Rb2Li3MnO4 in Ibam; PBE+U; lattice parameter a: 5.105 Å; cell length b: 10.15 Å; c-axis lattice parameter: 11.16 Å
weberite-type Ag2F7GaNi; PBE+U; lattice parameter a: 7.377 Å; cell length b: 10.40 Å; c-axis lattice parameter: 7.847 Å; vs lab value: a = 7.255, b = 10.28, c = 7.65 Å (powder, on the paper's own axes)
InVO4 (indium vanadium oxide) in Cmcm, #63; DFT (LDA); lattice parameter a: 5.685 Å; cell length b: 8.402 Å; c-axis lattice parameter: 6.561 Å; theoretical density: 4.869 g/cm^3; mean nearest-neighbour distance: 1.763 Å; vs lab value: a = 5.733, b = 8.501, c = 6.559 Å (powder XRD, on the paper's own axes); InVO4 (phase not stated): density = 4.61 g/cm³ (crystalline phase)
TiNbO4 (titanium niobium oxide) in P-4m2, #115, at 3 GPa; DFT-PBEsol; lattice parameter a: 3.436 Å; c-axis lattice parameter: 5.024 Å; theoretical density: 5.734 g/cm^3; mean nearest-neighbour distance: 1.959 Å; shortest Ti–neighbor distance in the first coordination shell: 1.958 Å; distance from titanium to the furthest atom in its first coordination sphere: 1.958 Å